DFT results

PBEsol run on D022 titanium trialuminide, under 6 GPa finished: bulk elastic modulus = 135 GPa; vs measured: TiAl3 (tI8, I4/mmm) at ambient pressure: bulk modulus = 105.6 GPa (polycrystal, average of single-crystal constants)
PBEsol run on In2GaP3 [I-4m2], at the lattice parameters of In2AlP3 finished: average nearest-neighbor distance = 2.462 Å, average nearest-neighbor distance at the 4-coordinate Ga site = 2.398 Å
MACE-MPA-0 (machine-learned potential) run on VTiNbN3 [I4mm] finished: formation enthalpy = -1.27 eV atom⁻¹
PBEsol run on L21 ScNi2Sn (remark: without LO-TO splitting) finished: highest Γ-point phonon frequency = 248 1/cm
PBEsol run on AlB2-type yttrium diboride, -2.4% (0001) biaxial strain finished: unit-cell parameter a = 3.195 Å, unit-cell parameter c = 3.870 Å, volumetric mass density = 5.363 g/cm3, average nearest-neighbor distance = 2.121 Å, minimum distance from Y to its nearest neighbors = 2.674 Å, longest Y bond length in the first coordination shell = 2.674 Å; vs measured: unstrained YB2 (AlB2 type, P6/mmm): a = 3.304, c = 3.846 Å, density = 5.05 g/cm³ (calculated from the unit cell)
r2SCAN run on Pt [Fm-3m] finished: density of electronic states g(E) within roughly 0.2 eV on either side of the Fermi level = 1.753 states/eV per atom, average Fermi velocity = 4.270 10⁵ m/s
PBEsol run on fluorite-type lanthanum dihydride, +3% (001) biaxial strain, out-of-plane dimension fixed finished: lowest q = 0 optical phonon frequency ν_opt (minus sign if imaginary) = 769.7 1/cm, phonon-limited in-plane resistivity ρ_ab at room temperature = 19.13 μΩ cm, ρ_ph(300 K) along c = 17.63 μΩ cm, dimensionless electron–phonon coupling λ_el-ph = 0.204, conduction-electron mean free path at room temperature = 9.603 nm; vs measured: unstrained LaH2 (Fm-3m): resistivity = 30 μΩ cm (295 K)
PET-OMAD-S (machine-learned potential) run on InAlSb2 [R3m] finished: average volume per atom = 31.8 Å3/atom